GGA-PBEsol predicts that Hg₅MgTe₆ (P3m1) (uniaxially strained by +1.5% along [112̄0], zero transverse strain) has a strain energy of 1.336 meV atom⁻¹ and a uniaxial tensile stress (negative in compression) of 0.849 GPa.
DFT-LDA predicts that PF₃ (trifluorophosphine) (Ama2) has a calculated E_g of 5.45 eV.
BEEF-vdW gives MgAgAlSe3 (Cc) (remark: doubtful: it includes the strain energy of another functional's geometry) a heat of formation of -0.82 eV/atom.
DFT-LDA gives AlCu₄Rh₂ (C2/m) a DOS within ~0.2 eV of E_F of 0.404 states/eV per atom.
PET-MAD-S 1.6 (machine-learned potential) predicts that Pd₂B (I4/mcm) has a volume per atom of 11.7 A^3/atom. In experiments on Pd2B (Pnnm), the volume is 12.47 Å³/atom (diffraction).
DFT-LDA predicts that Rh₂CrS₄ (Fd3̄m) has a largest atomic spin magnetic moment of 2.135 μB.
r²SCAN predicts that MnCo2Sn (Fm-3m) has a DOS within ~0.2 eV of E_F of 0.433 states/eV per atom, a ⟨v_F⟩ of 4.890 10⁵ m/s, a spin polarisation near the Fermi level of 16.92 % and a largest atomic spin magnetic moment of 3.458 μB. As measured, it has an ordered moment of 4 μB (L2_1, for Mn).
PET-OMAD-S (machine-learned potential) predicts that K2AgRhCl6 (Fm-3m) has a lowest zone-center optical phonon frequency (negative if imaginary) of -63.58 cm-1.
M06-HF predicts that Li6TaBiO8 (Fmm2) (-1% uniaxial strain along [010]) has a calculated E_g of 10.08 eV.
r²SCAN gives Hf5C3P2 (R-3m) a crystal density of 11.26 g/cm^3, a mean nearest-neighbour (NN) spacing of 2.378 Å, an a-axis lattice constant of 3.394 Å, a c of 43.92 Å and a mean first-shell distance at the Hf site of 2.335 Å.
r²SCAN predicts that Ni5Si (Cmmm) (-0.8% biaxial strain in the (001) plane) has a DOS within ~0.2 eV of E_F of 0.826 states/eV per atom, a spin polarisation near the Fermi level of -51.74 % and a largest atomic spin magnetic moment of 0.391 μB.
r²SCAN gives Ni₇Mo (Fm3̄m) (-1.5% (001) biaxial strain) a volume per atom of 11.0 A^3/atom.